First-principles data

With GGA-PBE, we obtain for Tb5Ni2Bi (No. 140) a heat of formation of -0.45 eV/atom.
Calculations on WSnS4 (No. 10) with rVV10 (remark: doubtful: it includes the strain energy of another functional's geometry) yield a heat of formation of -0.51 eV/atom.
Calculations on ordered In0.75Ga0.25N (No. 156) with SCAN yield a heat of formation of -0.17 eV/atom.
With PBE+rVV10L, we obtain for Pb2TiVO6 (No. 123) (remark: doubtful: it includes the strain energy of another functional's geometry) a heat of formation of -2.15 eV/atom.
When K2SiF6 (Fm-3m) is measured, the formation enthalpy is -2956 kJ/mol (298.15 K, National Bureau of Standards evaluated thermochemical data). With MS2, we obtain for hieratite (potassium hexafluorosilicate) a heat of formation of -3.05 eV/atom.
With GGA-PBE, we obtain for TiMo2C3 (No. 187) a heat of formation of -0.19 eV/atom.
Calculations on C54 titanium digermanide with GGA-PBEsol yield a heat of formation of -0.53 eV/atom.
With WC, we obtain for rhombohedral bismuth ferrite (No. 161) a heat of formation of -1.44 eV/atom.
With GGA-PBE, we obtain for Sc2Ir5NiB2 (No. 127) a heat of formation of -0.67 eV/atom.
Calculations on PtNiGeSi (No. 31) with r²SCAN+rVV10 (remark: doubtful: it includes the strain energy of another functional's geometry) yield a heat of formation of -0.47 eV/atom.
With optB88-vdW, we obtain for PbSi3 (No. 42) a heat of formation of 0.38 eV/atom.
Calculations on InGaNSb (No. 156) with r²SCAN+rVV10 (remark: doubtful: it includes the strain energy of another functional's geometry) yield a heat of formation of 0.02 eV/atom.
With GGA-PBE, we obtain for double perovskite Sr2NiTeO6 (C2/m) (remark: doubtful: it includes the strain energy of another functional's geometry) a heat of formation of -1.83 eV/atom.
Calculations on ordered Al0.5Ga0.5N (No. 156) with GGA-PBE (remark: doubtful: it includes the strain energy of another functional's geometry) yield a heat of formation of -1.05 eV/atom.
Calculations on MoSi3C4 (No. 156) with r²SCAN yield a heat of formation of -0.04 eV/atom.
Calculations on Cu2AuIn (No. 216) with PET-MAD-S 1.6 (machine-learned potential) yield a heat of formation of -0.01 eV/atom.
With PBE+D3(BJ), we obtain for ZrPbTe4 (Cmc21) a heat of formation of -0.49 eV/atom.
With r²SCAN, we obtain for potassium hexafluorogallate (No. 225) (remark: doubtful: it includes the strain energy of another functional's geometry) a heat of formation of -3.04 eV/atom.
Calculations on CaMgFeH6 (No. 216) with DFT-LDA yield a heat of formation of -0.62 eV/atom.
With r²SCAN, we obtain for TaRuRhCo (No. 47) (remark: doubtful: it includes the strain energy of another functional's geometry) a heat of formation of -0.28 eV/atom.
With MACE-MPA-0 (machine-learned potential), we obtain for Pb2SrIrO6 (No. 225) a heat of formation of -1.35 eV/atom.
With GGA-PBEsol, we obtain for NbFe6Sn6 (No. 191) a heat of formation of -0.04 eV/atom.
With GGA-PBEsol, we obtain for MoCoSi4 (No. 123) (remark: doubtful: it includes the strain energy of another functional's geometry) a heat of formation of -0.36 eV/atom.
Calculations on Ti4NbN5 (C2/m) with DFT-LDA (remark: doubtful: it includes the strain energy of another functional's geometry) yield a heat of formation of -2.03 eV/atom.
With GGA-PBE, we obtain for AlInGa2O6 (No. 164) a heat of formation of -1.90 eV/atom.
With r²SCAN+rVV10, we obtain for FePtPdNi (No. 10) (remark: doubtful: it includes the strain energy of another functional's geometry) a heat of formation of -0.16 eV/atom.
With r²SCAN, we obtain for barium iron niobate (No. 123) (remark: doubtful: it includes the strain energy of another functional's geometry) a heat of formation of -2.79 eV/atom.
Calculations on PbNbAsO6 (No. 149) with r²SCAN yield a heat of formation of -1.93 eV/atom.
With GGA-PBEsol, we obtain for CdSn4S2Te3 (I4mm) a heat of formation of -0.31 eV/atom.
Calculations on Zr2MoHfSi4 (No. 6) with PET-OMat-S (machine-learned potential) yield a heat of formation of -0.71 eV/atom.
With rSCAN, we obtain for GeSi3C3Sn (No. 8) (remark: doubtful: it includes the strain energy of another functional's geometry) a heat of formation of 0.45 eV/atom.
In experiments on NaBr (Fm-3m), the formation enthalpy is -359.8 kJ/mol (B1, 298 K). With GGA-PBE, we obtain for rock-salt sodium bromide a heat of formation of -1.66 eV/atom.